First-principles data

* MgZn3Se4 in Pm: mBJ electron band mass 0.21 m₀
* NiPtAsI in P3m1: RPBE calculated band-gap energy 0.00 eV
* MnFe4Co3 in Cmm2, -0.75% biaxial strain in the (001) plane: PBE a 2.789 Å, lattice parameter b 4.005 Å, unit-cell edge length c 16.17 Å, ρ 8.368 g/cm³, mean NN distance 2.440 Å, minimum first-shell distance around Fe 2.440 Å
* Au$_{2}$PdSn in P$\bar{6}$m2: PBEsol ρ 12.69 g/cm³, mean NN distance 2.722 Å, a 4.122 Å, unit-cell edge length c 5.505 Å, average of the 6 shortest interatomic distances from the Pd site 2.735 Å
* TiZrN2 in P4/mmm: SCAN (remark: doubtful: it includes the strain energy of another functional's geometry) E$_{f}$ -1.92 eV atom⁻¹
* Co2RuSi6 in P-3m1: PET-OMat-S (machine-learned potential) E$_{f}$ -0.38 eV atom⁻¹
* SiZr$_{3}$O$_{8}$ in Pmm2: r2SCAN+D3(BJ) (remark: doubtful: it includes the strain energy of another functional's geometry) E$_{f}$ -3.33 eV atom⁻¹
* Sr$_{2}$PbGeO$_{6}$ in P4/mmm: MACE-MPA-0 (machine-learned potential) (remark: without LO-TO splitting) maximum zone-center phonon frequency (no LO-TO splitting) 742 cm-1
* Ta$_{3}$WMo$_{2}$ in Amm2, uniaxially strained by -2.25% along [010]: r2SCAN a 3.221 Å, lattice parameter b 4.534 Å, unit-cell edge length c 13.66 Å, ρ 15.30 g/cm³, mean NN distance 2.752 Å, minimum first-shell distance around W 2.723 Å
* In2SeS, sheet: LDA wavenumber of the lowest-lying optical phonon at the Brillouin zone centre (negative if imaginary) 40.11 cm-1
* TaCr$_{2}$ in P6$_{3}$/mmc: PBEsol E$_{f}$ -0.11 eV atom⁻¹; vs lab value: TaCr2 (Fd-3m): formation enthalpy -26.99 kJ/mol (298 K, heat capacity combined with earlier thermochemical measurements)
* YF$_{3}$ in Pm$\bar{3}$m, R32 starting configuration: RPBE relative energy E$_{rel}$ (reference: Pm$\bar{3}$m structure) -0.01 meV/atom
* rock-salt PbSe in Fm-3m, +2% biaxial strain in the (001) plane: PET-MAD-S 1.6 (machine-learned potential) (remark: without LO-TO splitting) maximum zone-center phonon frequency (no LO-TO splitting) 47 cm-1; vs lab value: unstrained PbSe (NaCl type, Fm-3m): zone-centre TO phonon 44 cm⁻¹ (77 K)
* Rb$_{3}$Co$_{2}$F$_{7}$ in Fmm2: PBE+U largest atomic spin magnetic moment 2.810 μB
* Sr$_{2}$TiNbO$_{6}$ in P4/mmm: PBEsol volume 12.4 Å³ per atom
* GaTe, sheet, biaxially strained in plane by -2%: r2SCAN+rVV10 harmonic mean of the directional hole effective masses 0.194 m₀
* SiGe in I$\bar{4}$m2, (001) plane strained biaxially by -0.8%: PBEsol calculated band-gap energy 0.35 eV; vs lab value: Si0.5Ge0.5 (alloy, amorphous): optical gap 1.43 eV (film, hydrogenated a-Si,Ge:H, about 50 at.% Ge, magnetron sputtered, Tauc plot)
* AuCuSn$_{8}$ in C222: PBE (remark: doubtful: the k-mesh, or the interpolation on it, may be too coarse) a 6.655 Å, lattice parameter b 11.72 Å
* Pb$_{2}$InTaO$_{6}$ in I4/m: MACE-MPA-0 (machine-learned potential) (remark: without LO-TO splitting) maximum zone-center phonon frequency (no LO-TO splitting) 750 cm-1
* Ca3Ce3CdPb in R-3m: PBEsol mean density of states in a window of roughly ±0.2 eV centred on E$_{F}$ 2.655 states/eV per atom, spin polarisation in the vicinity of the Fermi level 53.45 %, largest atomic spin magnetic moment 0.819 μB
* 15R-ZnS in R3m: PBE+D3(BJ) (remark: doubtful: it includes the strain energy of another functional's geometry) relative energy E$_{rel}$ (reference: P3m1 structure) 0.40 meV/atom
* InAl$_{3}$O$_{6}$ in Cm: r2SCAN+rVV10 calculated band-gap energy 4.03 eV
* ZrNb$_{4}$N$_{5}$ in Immm: PET-MAD-S 1.6 (machine-learned potential) E$_{f}$ -1.30 eV atom⁻¹
* RuCoNi2Si8 in R3m, at 6 GPa: PBEsol a 3.762 Å, unit-cell edge length c 37.72 Å, ρ 5.410 g/cm³, mean NN distance 2.288 Å